First-principles data

Crystal  Symmetry  Case  Method  Volume [Å³/atom]  lab value
ordered In₀.₂₅Ga₀.₂₅Sc₀.₅N  P3m1  P3m1 atomic arrangement with 40% mixed pairs  PBEsol  13.7  -
FeCo₅Pt₆  Cmmm  -1.5% (001) biaxial strain  EAM (force field)  12.7  -
ordered WGe₀.₂Si₁.₈  Imm2  -  PET-OMAD-S (machine-learned potential)  13.5  -
GeSi13  R3m  +3.6% biaxial strain in the (0001) plane  PET-OMat-S (machine-learned potential)  21.8  -
Pb₃Se₂Te  C2/m  chemically ordered, Immm  PET-OMat-S (machine-learned potential)  31.8  -
NaLaZr₂O₆  Fm3̄m  -  r2SCAN  14.0  -
Al₂Ni  P3̄m1  -  r2SCAN  13.4  -
PdCuAuGe  F-43m  at 5 GPa  PET-OMAD-S (machine-learned potential)  14.4  -
AlMoPt₂  Pmm2  -  r2SCAN  14.9  -
Rh2O3  R-3c  +1.5% biaxial strain in the (10-10) plane  PBEsol  10.7  -
2H-SiC  -  +0.8% (101̄0) biaxial strain  PBE+D3  10.5  unstrained SiC (P63mc): volume = 10.34 Å³/atom (diffraction)
AlBP₂  P3̄m1  at 8 GPa  PBE+D3(BJ)  13.2  -